Calculated properties

Calculations on Li2MgZnH6 (space group R3) with r²SCAN yield a lattice constant a of 4.850 Å, a lattice constant c of 13.04 Å, a density of 2.056 g/cm³, a mean distance to the nearest neighbour of 1.853 Å, a shortest distance from Li to its first shell of neighbours of 1.904 Å and a longest distance from Li to its first shell of neighbours of 2.065 Å. Calculations on AlCd3Pt4 (space group I4/mmm) with PBEsol yield a volume of 16.1 Å³ per atom. With GW (G0W0@HSE06), we obtain for cubic BaZrO3 (space group Pm-3m) a calculated band gap of 5.18 eV. When it is measured, the band gap is 5.0 eV (perovskite, powder, optical spectroscopy). Calculations on ZrIr2Pt (space group P4/mmm) with PBEsol yield an energy of formation of -0.84 eV per atom. With HSE06, we obtain for CdFr2H4 (space group I4/mmm) (+3.6% shear strain between [001] and [110]) a calculated band gap of 2.28 eV. With PBEsol, we obtain for Ca2SiSe5 (space group Cm) (remark: doubtful: the gap is so narrow that the bands may be inverted) a hole mass (harmonic mean over directions) of 0.551 m_e. With r²SCAN, we obtain for AgBaBr2I (space group C2/m) a mean distance from I to its nearest neighbour of 2.886 Å and a mean distance from Br to its nearest neighbour of 2.712 Å. With LDA, we obtain for Pb3S4Sn (space group Amm2) (+1.6% biaxial strain in the (001) plane) an energy relative to the unstrained cell of 5.747 meV/atom and a mean in-plane stress, positive in tension of 2.302 GPa. Calculations on B2NP (space group I-42d) with r²SCAN yield a volume of 8.6 Å³ per atom. Calculations on ordered ZrS1.75Te0.25 (space group R3m) with HISS yield a volume of 24.8 Å³ per atom. With r2SCAN+D3(BJ)-ATM, we obtain for AlCNbZr (space group P-3m1) a volume of 15.8 Å³ per atom. Calculations on Ag3NaS4Zr (space group P-43m) with r²SCAN yield a lowest optical phonon at the zone centre (negative if imaginary) of 37.47 cm⁻¹, a mean electronic relative permittivity of 4.760, a long-wavelength refractive index (mean over directions) of 2.182 and a birefringence (extraordinary less ordinary index) of 0.000.